DFT results

[r2SCAN+rVV10] chalcopyrite cadmium tin diarsenide: formation energy = -0.2 eV/atom; vs expt.: formation enthalpy = -60.7 kJ/mol, or -0.157 eV/atom
[DFT-HSE06] ZnScPS in P3m1, No. 156: computed direct gap Eg^dir = 2.29 eV
[HSE06+D3] Mn3SbAs in P3m1, No. 156: computed direct gap Eg^dir = 1.02 eV, ρ_calc = 5.93 g cm⁻³
[r2SCAN+rVV10] Zn3HfS5 in Pmma: cell volume per atom = 20 Å^3/atom
[DFT-r2SCAN] UCr2O6 in P-31m, No. 162: formation energy = -2.8 eV/atom
[DFT-r2SCAN] PdBaAs2 in Cmmm, No. 65: magnetic moment = 0.0 Bohr magnetons per atom
[DFT-r2SCAN] InCoRh2(331) surface in Fm-3m, No. 225: surface energy γ = 1.8 J/m^2
[BEEF-vdW against the same mixture relaxed again] Co3Si5 in R-3m, No. 166, compare: mixture: BEEF-vdW decomposition energy ΔEd (compound minus competing-phase mixture) = 23 meV per atom
[PBEsol+DMFT at 600 K with a fixed double counting, paramagnetic] Fe3YLi2Te6 in P-31m, No. 162, double counting: fixed, bands: pbesol, kelvin: 600: computed paramagnetic-phase band gap from dynamical mean-field theory = 0.0 eV, largest screened local moment along one axis from paramagnetic DMFT = 3.00 μB, largest equal-time local moment along one axis in DMFT = 3.11 μB
[DFT-r2SCAN] Rh4SbTe3 in Cmcm: compression modulus = 139 GPa
[r2SCANh] Li6Ag4Mg5Si5S20 in Pc: computed SOC-corrected band gap = 4.12 eV, ρ_calc = 2.73 g cm⁻³, formation energy with respect to competing phases = 8 meV per atom
[DFT-r2SCAN] Pt3Zr in R-3m, No. 166: ρ_calc = 17.25 g cm⁻³, formation energy with respect to competing phases = 7 meV per atom, atomisation energy per atom = 6.79 eV/atom, N(EF) = 0.16 per eV per atom
[DFT-r2SCAN] Sr2In3N2 in P21/m: cell volume per atom = 22 Å^3/atom
[DFT-r2SCAN] L21 AlPd2Sc: formation energy = -1.0 eV/atom
[r2SCAN+U] AlMn4B5O12Te in I-4, No. 82: magnetic moment = 0.0 Bohr magnetons per atom
[r2SCAN+rVV10] chalcopyrite cadmium germanium diarsenide: ρ_calc = 5.58 g cm⁻³, formation energy with respect to competing phases = -15 meV per atom, atomisation energy per atom = 3.01 eV/atom; vs expt.: density = 5.612 g/cm³ (X-ray)
[DFT-r2SCAN] Y2Ge in Pnnm: computed E_gap = 0.0 eV
[DFT-r2SCAN] GaZn3N3 in P212121, No. 19: formation energy = -0.2 eV/atom
[DFT-r2SCAN] Ga5Fe3O12 in R3, No. 146 (remark: the magnetic order is undecided): site magnetic moment (max.) = 3.83 μB, μ_0M_s = 0.30 T, lowest energy among non-FM spin configurations, referenced to FM = -199 meV per magnetic atom
[DFT-r2SCAN] Ti3N3Te in P4/mmm, No. 123, spin-unpolarized: ρ_calc = 5.81 g cm⁻³, atomisation energy per atom = 5.96 eV/atom, N(EF) = 0.358 per eV per atom
[DFT-r2SCAN] Ba2La2NbAs5 in I4/mmm: ρ_calc = 5.70 g cm⁻³, formation energy with respect to competing phases = 330 meV per atom, atomisation energy per atom = 4.36 eV/atom, N(EF) = 0.32 per eV per atom
[PBEsol+DMFT at 600 K, paramagnetic] MnCa3N3 in Cmcm, No. 63, double counting: following, bands: pbesol, kelvin: 600: computed paramagnetic-phase band gap from dynamical mean-field theory = 0.3 eV, DMFT local moment m_loc on long timescales = 2.02 μB, DMFT instantaneous local magnetic moment = 2.47 μB
[DFT-r2SCAN] AlBe4Fe in F-43m, No. 216: ρ_calc = 3.63 g cm⁻³, atomisation energy per atom = 4.10 eV/atom, N(EF) = 0.258 per eV per atom
[r2SCANh] CuBi2KS4 in Cmc21, No. 36: formation energy = -0.7 eV/atom
[DFT-r2SCAN] Bi2Cd2Mg3CaSb2 in P2/m, No. 10: magnetic moment = 0.0 Bohr magnetons per atom
[DFT-r2SCAN] VAlScFeN4 in R3m, No. 160 (remark: the magnetic order is undecided): magnetic moment = 0.0 Bohr magnetons per atom
[r2SCAN+DMFT at 600 K with a fixed double counting, paramagnetic] B20 manganese monogermanide, double counting: fixed, bands: r2scan, kelvin: 600: computed paramagnetic-phase band gap from dynamical mean-field theory = 0.0 eV, DMFT instantaneous local magnetic moment = 2.64 μB; vs expt.: MnGe (P213): band gap = 0 eV (a metal, no gap)
[DFT-r2SCAN] TiPtEuTe5 in P21/m, No. 11 (remark: the magnetic order is undecided): magnetic moment = 0.9 Bohr magnetons per atom
[DFT-r2SCAN] GaSc3O4 in P3, No. 143: ρ_calc = 3.92 g cm⁻³, formation energy with respect to competing phases = 197 meV per atom, atomisation energy per atom = 6.39 eV/atom, N(EF) = 0.13 per eV per atom
[r2SCAN+U+rVV10] TiCoYI7 in P-3, No. 147 (remark: the magnetic order is undecided): site magnetic moment (max.) = 2.65 μB, μ_0M_s = 0.00 T, lowest energy among non-FM spin configurations, referenced to FM = -6 meV per magnetic atom
[r2SCAN+U+rVV10] Fe14O21·2H2O in C2, No. 5: ρ_calc = 4.70 g cm⁻³, formation energy with respect to competing phases = 53 meV per atom
[DFT-r2SCAN] VAg2LiO4 in Cc, No. 9: ρ_calc = 5.19 g cm⁻³, formation energy with respect to competing phases = 21 meV per atom, atomisation energy per atom = 4.59 eV/atom